Simulation summary

crystal  space group  system  theory  result  experiment
YBaNaF$_{6}$  P$\bar{6}$  -  HSE06  calculated bandgap energy 9.02 eV  -
CsTaO3  Pm-3m  -  r2SCAN+rVV10  formation energy -2.71 eV per atom  -
FeBiCaO$_{4}$  P4/nmm  -  the learned potential PET-OMATPES, at its own relaxed structure and not DFT's  MLIP-relaxed volume 12.76 Å^3/atom; MLIP formation energy of the MLIP-relaxed structure -1.873 eV per atom; energy above hull after MLIP-only relaxation 97 meV atom⁻¹  -
SnZnLi$_{2}$  F$\bar{4}$3m  -  PBE  mean atomic volume 17.3 Å^3/atom  SnZnLi2 (Fm-3m): volume = 18.38 Å³/atom (diffraction)
HgAu2O2  P41212  -  r2SCAN+D4  theoretical density 12.76 g/cm^3; energy relative to competing phases 99 meV atom⁻¹  -
BaCsAsP$_{6}$  P2$_{1}$  -  PBEsol  net magnetic moment μ 0.00 μB per atom  -
Ni$_{3}$Zr$_{3}$Sb$_{4}$  I$\bar{4}$3d  -  HSE06  calculated direct gap E$_{g}$^dir 0.88 eV  -
Be$_{5}$Si$_{5}$C$_{6}$N$_{2}$  P3m1  -  r²SCAN  formation energy -0.46 eV per atom  -
BaSmFe₂O₅  P4/mmm  -  r2SCAN+U  formation energy -2.58 eV per atom  -
calcium nitride fluoride  R$\bar{3}$m  -  r²SCAN  net magnetic moment μ 0.00 μB per atom  -
Mn$_{6}$Th$_{4}$Ge$_{4}$C$_{3}$  Pmmm  -  r²SCAN  formation energy -0.48 eV per atom  -
ordered YMg$_{1.5}$Zn$_{1.5}$  R3m  -  r²SCAN  mean atomic volume 20.6 Å^3/atom  -
VNi2Ru  P4/mmm  -  r²SCAN  net magnetic moment μ 0.18 μB per atom  -
WTi$_{2}$MgPb$_{4}$O$_{12}$  I4/mmm  -  PET-MAD corrected by r2SCAN  average linear CTE (300–1200 K, MD with a DFT-corrected MLIP) 12.4 ppm/K; magnitude of the mean CLTE, 300 K to 1200 K 12.4 ppm/K  -
potassium ferrate  Fd$\bar{3}$m  -  r2SCAN+U  net magnetic moment μ 0.00 μB per atom  -
VFeS$_{2}$  P$\bar{3}$m1  -  r²SCAN  net magnetic moment μ 0.00 μB per atom  -
TiCrS$_{2}$  P$\bar{3}$m1  -  PBE  theoretical density 4.59 g/cm^3; energy relative to competing phases 103 meV atom⁻¹; cohesive energy per atom 4.86 eV per atom; total density of states (TDOS) at E$_{F}$ 0.55 per eV per atom  -
RhMnSb  F$\bar{4}$3m  -  r²SCAN  theoretical density 8.18 g/cm^3; cohesive energy per atom 4.20 eV per atom  -
Ca3Tc4Ru2Si6  I4/mmm  -  r²SCAN  net magnetic moment μ 0.00 μB per atom  -
Fe$_{3}$Na$_{7}$O$_{10}$  C2/m  -  r2SCAN+U  calculated direct gap E$_{g}$^dir 0.77 eV  -
CdBiSbO$_{6}$  P312  -  r2SCAN+rVV10  net magnetic moment μ 0.00 μB per atom  -
CoCaGe  Pnma  -  r²SCAN  mean atomic volume 18.4 Å^3/atom  -
V$_{2}$CsF$_{6}$  P6$_{3}$/mmc  -  r2SCAN+U  theoretical density 3.86 g/cm^3  -
V$_{2}$B$_{2}$C  R$\bar{3}$m  compare: mixture  PBE against the same mixture  formation energy from competing phases (GGA-PBE) 99 meV atom⁻¹  -